DFT results

rhombohedral Sr3Cr2O8 [R-3m] was studied in PBE+D3, where its magnetic moment per atom equals 0.2 μB per atom. Experimentally, Sr3Cr2O8 (monoclinic, orbitally ordered, C2/c) has a saturation moment per atom of 0.1515 μB (single crystal, in a saturating field, 1.5 K, pulsed high-field magnetisation).

Within PBE+U, spinel Fe2GeO4 (remark: in its own antiferromagnetic order) is found to have a magnetic moment per atom of 0.0 μB per atom.

Within optB86b-vdW, orthorhombic Fe4O5 [Cmcm] is found to have a magnetic moment per atom of 0.5 μB per atom.

2-MnP4 was studied in revPBE+D3, where its magnetic moment per atom equals 0.0 μB per atom.

C14 HfMn2 [P63/mmc] was studied in DFT-PBE, where its magnetic moment per atom equals 0.4 μB per atom.

Within PBE+U, triclinic La4Cu6MnS10 [P-1] (remark: in its own antiferromagnetic order) is found to have a magnetic moment per atom of 0.0 μB per atom.

Within vdW-DF3-opt2, h-YMnO3 [P63cm] (remark: in its own antiferromagnetic order) is found to have a magnetic moment per atom of 0.0 μB per atom. In experiments on YMnO3 (hexagonal, P63cm), the saturation moment per atom is 0.04 μB (in a saturating field, average per Mn over oxygen-deficient strained film on Al2O3 with coexisting ferromagnetic and antiferromagnetic regions, SQUID magnetometry).

cementite (Fe3C) [Pnma] was studied in DFT (LDA), where its magnetic moment per atom equals 0.2 μB per atom. Experiment gives it a saturation moment per atom of 1.2 μB (cementite, 291 K, average per Fe atom at 18 C).

Within DFT (LDA), tetragonal CeRhIn5 [P4/mmm] is found to have a magnetic moment per atom of 0.1 μB per atom.

A15 Nb3Al was studied in hybrid DFT (HSE06), where its magnetic moment per atom equals 0.3 μB per atom.

dolerophanite (Cu2O(SO4)) was studied in DFT-PBE (remark: in its own antiferromagnetic order), where its magnetic moment per atom equals 0.0 μB per atom. In the lab, CuS0.5O2.5 (alloy, C2/m) shows a saturation moment per atom of 0.0575 μB (along b, 1.5 K, neutron diffraction).

C15 YFe2 [Fd-3m] was studied in BEEF-vdW, where its magnetic moment per atom equals 1.2 μB per atom. In experiments on it, the saturation moment per atom is 0.967 μB (cubic, magnetization).

Within optB88-vdW, orthorhombic GdSi [Pnma] (remark: in its own antiferromagnetic order) is found to have a magnetic moment per atom of 0.0 μB per atom. When it is measured, the saturation moment per atom is 3.65 μB (single crystal, in a saturating field, 4.2 K, pulsed-field magnetization up to 40 T).

Within vdW-DF-cx, cubic Laves phase ZrFe2 is found to have a magnetic moment per atom of 1.0 μB per atom. Experimentally, it has a saturation moment per atom of 1.047 μB (4.2 K, saturation magnetization).

hexagonal La5Ge3 [P63/mcm] was studied in vdW-DF-cx, where its magnetic moment per atom equals 0.0 μB per atom.

Heusler Co2MnSi was studied in DFT-PBEsol, where its magnetic moment per atom equals 1.2 μB per atom. In experiments on it, the saturation moment per atom is 1.275 μB (L2_1 full Heusler).

Within OFR2, Heusler Mn2VAl is found to have a magnetic moment per atom of 0.5 μB per atom. In experiments on Mn2VAl (Fm-3m), the saturation moment per atom is 0.455 μB (L2_1).

cubic TlMnCl3 was studied in rev-vdW-DF2 (remark: in its own antiferromagnetic order), where its magnetic moment per atom equals 0.0 μB per atom.

Within B3LYP, skutterudite EuOs4Sb12 (remark: in its own antiferromagnetic order) is found to have a magnetic moment per atom of 0.0 μB per atom. Experiment gives it a saturation moment per atom of 0.3529 μB (1.8 K, magnetisation).

Within DFT-PBEsol, NaVSi2O6 pyroxene is found to have a magnetic moment per atom of 0.2 μB per atom.

L21 Cu2MnAl was studied in vdW-DF-cx, where its magnetic moment per atom equals 0.9 μB per atom. In experiments on it, the saturation moment per atom is 1 μB (Heusler).

Within revTPSS, monoclinic CuF2 (remark: in its own antiferromagnetic order) is found to have a magnetic moment per atom of 0.0 μB per atom.

bcc Fe [Im-3m] was studied in PBE0, where its magnetic moment per atom equals 2.9 μB per atom. Experiment gives it a saturation moment per atom of 2.22 μB (magnetization).

hexagonal Sc3In [P63/mmc] was studied in DFT (r2SCAN), where its magnetic moment per atom equals 0.5 μB per atom. In experiments on it, the saturation moment per atom is 0.0413 μB.

inverse Heusler Fe2CoGa was studied in hybrid DFT (HSE06) (remark: in its own antiferromagnetic order), where its magnetic moment per atom equals 0.0 μB per atom. Experiment gives Fe2CoGa (L2_1, Fm-3m) a saturation moment per atom of 1.27 μB.

monoclinic Li3NiCoMnO6 [C2] was studied in PBE+U (remark: in its own antiferromagnetic order), where its magnetic moment per atom equals 0.0 μB per atom.

C15 TaCo2 [Fd-3m] was studied in RPBE, where its magnetic moment per atom equals 0.2 μB per atom.

Within vdW-DF-cx, pseudo-hollandite TlCr5Se8 is found to have a magnetic moment per atom of 0.2 μB per atom.

Within HSEsol, cubic LaV2Al20 [Fd-3m] is found to have a magnetic moment per atom of 0.0 μB per atom.

D03 Fe3Ga was studied in vdW-DF-cx, where its magnetic moment per atom equals 1.5 μB per atom.

L12 YPd3 [Pm-3m] was studied in BLYP, where its magnetic moment per atom equals 0.0 μB per atom.

Within B3LYP, filled skutterudite CeRu4P12 (remark: in its own antiferromagnetic order) is found to have a magnetic moment per atom of 0.0 μB per atom.